Simulation summary

Crystal; Space group; Functional; Mean atomic volume [Å^3/atom]; measured
tetragonal Li4Ru; I4/m; DFT (r2SCAN); 14; -
rhombohedral GaSi3P; R3m; DFT (r2SCAN); 20; -
hexagonal Zr5Sb3P; P63/mcm; DFT (r2SCAN); 21; -
cubic gallium(III) antimonide; -; DFT (r2SCAN); 29; -
rhombohedral GaCrO3; R3c; r²SCAN+U; 10; -
cubic CsInTeCl6; F-43m; rev-vdW-DF2; 30; -
YAgSe2; R-3m; r²SCAN+rVV10; 24; -
beta-tin(II) selenide; -; rev-vdW-DF2; 27; SnSe (Fm-3m): volume 27.27 Å³/atom (diffraction)
trigonal CsSc(SO4)2; P-3m1; r²SCAN+rVV10; 17; -
tetragonal NaBe2As2; I4/mmm; DFT (PBEsol); 17; -
NaZnWN3; Cmme; DFT (r2SCAN); 16; -
tetragonal zinc(II) chloride; P42/nmc; r²SCAN+D4; 24; ZnCl2 (P21/c): volume 25.33 Å³/atom (diffraction)
hexagonal CsTlTe; P63mc; DFT (PBE); 48; -
tetragonal KWO2N; P4mm; r²SCAN+rVV10; 13; -
LaFeN2; I-42d; r²SCAN+rVV10; 14; -
rhombohedral TlCaI3; R-3; r²SCAN+rVV10; 44; -
Ca3PbS4; R-3m; hybrid DFT (HSE06); 24; -
tetragonal Ca2ZnN2; I4/mmm; DFT (r2SCAN); 16; volume 16.26 Å³/atom (diffraction)
monoclinic AcAsS; P21/m; r²SCAN+D4; 26; -
trigonal Lu7HfCu8Si8; P-3m1; DFT (r2SCAN); 17; -
tetragonal TlAuBr4; I4/mcm; r²SCAN+rVV10; 33; -
hexagonal CaAlSi; P63/mmc; r²SCAN+rVV10; 22; -
Ba2Ge3Te; Cmcm; r²SCAN+rVV10; 31; -
tetragonal Cs2CaF4; I4/mmm; DFT (r2SCAN); 21; -
HgInSbTe; Pmm2; r²SCAN+rVV10; 35; -
elpasolite Cs2NaYF6; Fm-3m; hybrid DFT (HSE06); 19; -
KBaNiGe; Cmcm; DFT (r2SCAN); 39; -
triclinic Ti2O3(CNO)2; P-1; r²SCAN+rVV10; 13; -
cubic perovskite CsCaF3; Pm-3m; DFT (r2SCAN); 18; -
Ni2GaAl2Si; I-42d; DFT (r2SCAN); 14; -
hexagonal NaSc4Se5; P63/mmc; r²SCAN+rVV10; 21; -
cubic IrZn; Pm-3m; DFT (r2SCAN); 14; -